Calculated properties

WC run on TiCuPt3Al (Amm2) finished: density of states within about 0.2 eV of the Fermi level = 0.593 states/eV per atom
DFT-PBEsol run on SrCu (R3̄m), ε_biax = -0.75% in the (0001) plane finished: density of states within about 0.2 eV of the Fermi level = 0.555 states/eV per atom, mean Fermi velocity = 4.747 10⁵ m/s, energy relative to the unstrained cell = 1.156 meV/atom, mean in-plane stress, positive in tension = -0.610 GPa
DFT (LDA) run on rutile-type ruthenium dioxide, +4.5% [100]/[001] shear strain finished: density of states within about 0.2 eV of the Fermi level = 0.570 states/eV per atom, energy relative to the unstrained cell = 7.548 meV/atom, shear stress = 5.320 GPa
vdW-DF run on NbSnS3Se (P3m1) finished: density of states within about 0.2 eV of the Fermi level = 0.402 states/eV per atom
MS2 run on SrCd2Bi2 (P-3m1) finished: density of states within about 0.2 eV of the Fermi level = 0.057 states/eV per atom
DFT-r2SCAN run on Ba₂CaMnO₆ (Fm3̄m) finished: density of states within about 0.2 eV of the Fermi level = 0.890 states/eV per atom, spin polarisation near the Fermi level = 99.08 %, largest spin moment on one atom = 2.238 μB
WC run on PdSn₃ (Pmmn) (remark: doubtful: the k-mesh, or the interpolation on it, may be too coarse) finished: density of states within about 0.2 eV of the Fermi level = 0.475 states/eV per atom
r2SCAN+rVV10 run on KMn2F7 (Cmmm) finished: density of states within about 0.2 eV of the Fermi level = 0.070 states/eV per atom, spin polarisation near the Fermi level = 100 %, largest spin moment on one atom = 3.446 μB
SG4 run on Nb₂NiBi (P2₁/m) finished: density of states within about 0.2 eV of the Fermi level = 0.818 states/eV per atom
DFT-r2SCAN run on Mg₃Pt₃Zn₂ (Immm) finished: density of states within about 0.2 eV of the Fermi level = 0.236 states/eV per atom
DFT-PBEsol run on Mn₃Fe₂Co₂ (Cm) finished: density of states within about 0.2 eV of the Fermi level = 1.536 states/eV per atom, spin polarisation near the Fermi level = 13.61 %, largest spin moment on one atom = 2.176 μB
TASK run on RhPdAs (P4/nmm), uniaxial [100] strain of -0.8% finished: density of states within about 0.2 eV of the Fermi level = 0.138 states/eV per atom
BLYP run on YAg₂Si₂ (I4/mmm) finished: density of states within about 0.2 eV of the Fermi level = 0.233 states/eV per atom
BLYP run on V6PtAl (Pm-3) finished: density of states within about 0.2 eV of the Fermi level = 1.421 states/eV per atom
MS-B86bl run on W₂MoCo₃ (Pmm2), pressurized to 6 GPa finished: density of states within about 0.2 eV of the Fermi level = 1.085 states/eV per atom
DFT-r2SCAN run on Rh₅Pd₂Zn (I4/mmm), keeping the Pt₅Pd₂Zn lattice finished: density of states within about 0.2 eV of the Fermi level = 1.487 states/eV per atom
DFT-PBEsol run on UAsTe (P4/nmm) finished: density of states within about 0.2 eV of the Fermi level = 2.585 states/eV per atom, spin polarisation near the Fermi level = 88.12 %, largest spin moment on one atom = 2.004 μB [expt.: UAsTe (I4/mmm): ordered moment = 1.59 μB (for U, 4.2 K, neutron powder diffraction)]
r2SCAN+rVV10 run on V₃Re₂Al (P4/mmm) finished: density of states within about 0.2 eV of the Fermi level = 0.567 states/eV per atom, spin polarisation near the Fermi level = 60.50 %, largest spin moment on one atom = 0.997 μB
OFR2 run on ZrCu₂Pb (P6₃/mmc) finished: density of states within about 0.2 eV of the Fermi level = 0.262 states/eV per atom
DFT (LDA) run on chromium(II) sulfide (CrS) (P6₃/mmc), +2.4% biaxial strain in (0001), no Poisson relaxation finished: density of states within about 0.2 eV of the Fermi level = 1.063 states/eV per atom, mean Fermi velocity = 2.101 10⁵ m/s, largest spin moment on one atom = 1.845 μB, magnetocrystalline anisotropy (positive for an easy axis) = -0.014 meV/atom, magnetocrystalline anisotropy per volume (positive for an easy axis) = -0.175 MJ/m³, orbital moment of the most magnetic element = -0.030 μB [expt.: unstrained CrS (monoclinic, C2/c): ordered moment = 3.4 μB (for Cr, neutron diffraction)]
optPBE-vdW run on CaCu (P6₃/mmc) (remark: doubtful) finished: density of states within about 0.2 eV of the Fermi level = 0.540 states/eV per atom
DFT-r2SCAN run on RuFeCoGa (F-43m) finished: density of states within about 0.2 eV of the Fermi level = 0.554 states/eV per atom, mean Fermi velocity = 3.260 10⁵ m/s, spin polarisation near the Fermi level = -37.80 %, largest spin moment on one atom = 3.061 μB
r2SCAN+rVV10 run on Sr2NiAu (P63/mmc) finished: density of states within about 0.2 eV of the Fermi level = 0.727 states/eV per atom
DFT-PBEsol run on MgTiCdGa (Pmmm), ε_biax = -1.5% in the (010) plane finished: density of states within about 0.2 eV of the Fermi level = 0.481 states/eV per atom, mean Fermi velocity = 4.209 10⁵ m/s, energy relative to the unstrained cell = 4.640 meV/atom, mean in-plane stress, positive in tension = -2.684 GPa